DFT results

When PtFe (P4/mmm) is measured, the formation enthalpy is -45.9 kJ/mol (give or take 0.02). Calculations on L10 PtFe in No. 123 with SevenNet-0 (machine-learned potential) yield a formation energy of -0.2 eV/atom.
With PET-MAD-S 1.6 (machine-learned potential), we obtain for monoclinic LaSiGe in No. 13 (2 + 2 superlattice) a formation energy of -0.7 eV/atom.
Calculations on tetragonal MgCdGe2As4 in No. 82 (1 + 1 superlattice) with SCAN yield a formation energy of -0.2 eV/atom.
With SevenNet-l3i5 (machine-learned potential), we obtain for DyPtBi in F-43m a formation energy of -1.0 eV/atom.
With PET-OMat-S (machine-learned potential), we obtain for monoclinic PtRuNi2Si2Ge2 in No. 6 (1 + 1 superlattice) a formation energy of -0.4 eV/atom.
With SevenNet-l3i5 (machine-learned potential), we obtain for ZrSnHf2O8 in Cmmm (2 + 2 superlattice) a formation energy of -3.0 eV/atom.
Calculations on Mo2Ni2Cu2AlIr in Pmmm (2 + 2 superlattice) with GGA-PBE yield a formation energy of 0.0 eV/atom.
With GGA-PBE, we obtain for orthorhombic Nb2AsP in No. 44 a formation energy of -0.9 eV/atom.
Calculations on monoclinic GeSiO4 in No. 4 with GGA-PBE (remark: doubtful: it includes the strain energy of another functional's geometry) yield a formation energy of -2.2 eV/atom.
With GGA-PBEsol, we obtain for Pd2GeSi in Pmn21 (remark: doubtful: it includes the strain energy of another functional's geometry) a formation energy of -0.6 eV/atom.
Calculations on Li2SrTaNbO7 in I4mm (1 + 1 superlattice) with SevenNet-l3i5 (machine-learned potential) yield a formation energy of -2.7 eV/atom.
With GGA-PBE, we obtain for orthorhombic InGaAlAs2Sb in No. 25 (1 + 1 superlattice) a formation energy of -0.2 eV/atom.
With GGA-PBE, we obtain for tetragonal ScHgInC2 in No. 115 a formation energy of 0.9 eV/atom.
With GGA-PBE, we obtain for rhombohedral CdHgSeTe in No. 160 a formation energy of -0.4 eV/atom.
Calculations on triclinic Ga2Al2Se3S3 in No. 1 (1 + 1 superlattice) with GGA-PBE yield a formation energy of -0.8 eV/atom.
Calculations on cubic RuCoZnGe in No. 216 with GGA-PBEsol yield a formation energy of -0.2 eV/atom.
With MACE-MPA-0 (machine-learned potential), we obtain for orthorhombic Fe2PdPtNi4 in No. 25 (1 + 1 superlattice) a formation energy of -0.1 eV/atom.
With PET-OMat-S (machine-learned potential), we obtain for Ni4SbPAs2 in Pmm2 (1 + 1 superlattice) a formation energy of -0.3 eV/atom.
Calculations on tetragonal TaO2F (tantalum dioxide fluoride) in No. 123 with GGA-PBE yield a formation energy of -2.9 eV/atom.
Calculations on tetragonal TaWSi2C4 in No. 82 (1 + 1 superlattice) with LDA (remark: doubtful: it includes the strain energy of another functional's geometry) yield a formation energy of 0.3 eV/atom.
With PET-OMAD-S (machine-learned potential), we obtain for hexagonal PdPtBiSn in No. 187 (4 + 4 superlattice) a formation energy of -0.4 eV/atom.
Calculations on tetragonal NiVPt in No. 123 (2 + 2 superlattice) with GGA-PBEsol yield a formation energy of 0.2 eV/atom.
Calculations on monoclinic AlInGa2N2As2 in No. 6 (1 + 1 superlattice) with WC yield a formation energy of -0.3 eV/atom.
Calculations on monoclinic In2BiSbSe4 in No. 12 with PET-OMat-S (machine-learned potential) yield a formation energy of -0.4 eV/atom.